Simulation summary

crystal, symmetry, method, computed band gap [eV], lab value
Li2Mg5Ge2Te8, P-3m1, DFT-HSE06, 1.44, -
CuAu-type BiNa, -, r²SCAN+rVV10, 0.00, "band gap 0 eV (a metal, no gap)"
BaAg₂SiTe₄, "I222, No. 23", DFT-r2SCAN, 0.35, -
Zn2Mo3O8, P63mc, DFT-r2SCAN, 1.92, "band gap 1.75 eV (polar hexagonal A2Mo3O8 (kamiokite type), single crystal, optical transmittance)"
LiSbTe₂, "R3̄m, No. 166", HSE06+D3, 0.88, -
PdNaAs, "Cmcm, No. 63", DFT-r2SCAN, 0.00, -
AgNaAs₂S₄, "C2, No. 5", DFT-HSE06, 1.64, -
Al₂SrAs₂, "R3̄m, No. 166", evGW0, 1.00, -
Rb₂N₃Br, "I4/mmm, No. 139", DFT-HSE06, 5.60, -
BiPb₃Ag₂, "Fmm2, No. 42", DFT-r2SCAN, 0.00, -
Be₂RhNi, "Fm3̄m, No. 225", DFT-r2SCAN, 0.00, -
CaNH, I4mm, DFT-HSE06, 3.52, -
NbTiLuO₆, "P3, No. 143", DFT-HSE06, 5.06, -
KSr(CO3)F, P-6m2, DFT-HSE06, 5.91, "optical gap 6.36 eV (single crystal, UV transmission cut-off wavelength)"
beta-SnS, Cmcm, DFT-HSE06, 0.64, "SnS (orthorhombic, Pnma): band gap 1.07 eV (ceramic)"
VSbO₄, "Cc, No. 9", DFT-HSE06, 2.39, -
RbMo2SbO8, Cc, r²SCAN+rVV10, 2.30, -
PtK₂H₆, "Fm3̄m, No. 225", G0W0 with spin-orbit coupling, 6.46, -
PdLiKSb₂, "Cmcm, No. 63", DFT-HSE06, 0.58, -
BN, "P6₃mc, No. 186", DFT-HSE06, 5.35, "BN (phase not stated): band gap 6.4 eV (300 K, indirect)"
Rb2KTlF6, Fm-3m, DFT-HSE06, 5.76, -
IrNi₂Nb, "Pmmn, No. 59", DFT-PBEsol, 0.00, -
rhombohedral double perovskite TaBiBa₂O₆, -, DFT-HSE06, 3.61, "TaBiBa2O6 (R-3): band gap 3.2 eV (film, 40 nm, optical absorption)"
Pb₂OS, "P2₁/m, No. 11", r²SCAN+rVV10, 1.23, -